{"formula": "ordered Al0.5Ga0.5N", "sg": "Cm, No. 8", "xc": "GGA-PBE", "mean electronic relative permittivity": 5.188, "long-wavelength refractive index (mean over directions)": 2.278, "measured": "Al0.5Ga0.5N (alloy, P63mc): electronic permittivity = 4.4 (film, in the basal plane, infrared ellipsometry)"}
{"formula": "Ga4Te2SeS", "sg": "P3m1, No. 156", "case": "S_Se^{0}, 32-atom cell, μi = μi(pure element)", "xc": "PET-OMAD-S+D3(BJ) (machine-learned potential)", "defect formation energy [eV]": -0.3}
{"formula": "ordered HgSe0.5Te0.5", "sg": "R3m, No. 160", "case": "Cu_Hg (next to 1 Se and 3 Te), substituted fraction x = 1/14", "xc": "r²SCAN", "substitution energy [eV]": 0.2}
{"formula": "rutile vanadium dioxide(100) surface", "sg": "P4_2/mnm, No. 136", "case": "9.2 Å thick film", "xc": "LDA", "remark": "doubtful: it includes the strain energy of another functional's geometry", "surface energy [J/m²]": 1.1}
{"formula": "2H-WSSe", "case": "sheet, number of layers: 1", "xc": "PBE+D3(BJ)", "cleavage energy [J/m²]": 0.6}
{"formula": "GeSnSiN4", "sg": "Cm, No. 8", "xc": "GGA-PBE", "mean distance from Si to its 4 nearest neighbours [Å]": 1.926, "mean distance from Sn to its 4 nearest neighbours [Å]": 2.085}
{"formula": "InGaAlP3", "sg": "P3m1, No. 156", "case": "Si_Ga, substituted fraction x = 1/4", "xc": "GGA-PBE", "remark": "doubtful", "net spin moment of the cell [μB]": 0.332, "largest spin moment on one atom [μB]": 0.033}
{"formula": "MgPb3O4", "sg": "P4mm, No. 99", "case": "Sb_Pb (site 3 of 3), substituted fraction x = 1/12", "xc": "rev-vdW-DF2", "remark": "doubtful", "lattice constant c [Å]": 9.006}
{"formula": "TiGeO4", "sg": "Pmn21", "case": "(100) surface, 4.4 Å film", "xc": "HSEsol", "computed smallest direct gap [eV]": 2.519}
{"formula": "CdPbO2", "sg": "P4mm, No. 99", "case": "sheet, 2 monolayers", "xc": "rev-vdW-DF2", "computed smallest direct gap [eV]": 2.044}
{"formula": "RuCuAl4", "sg": "P4/mmm, No. 123", "case": "Zn_Al, 12.5% Zn-doped", "xc": "GGA-PBEsol", "density of states within about 0.4 eV of the Fermi level [states/eV per atom]": 0.356}
{"formula": "Sc2FeCoRh2", "sg": "C2/m, No. 12", "xc": "GGA-PBE", "density of states within about 0.4 eV of the Fermi level [states/eV per atom]": 0.919, "spin polarisation near the Fermi level [%]": -15.01, "largest spin moment on one atom [μB]": 2.347, "energy of mixing from ScFeRh and ScCoRh in the Imma structure [meV/atom]": -9.485}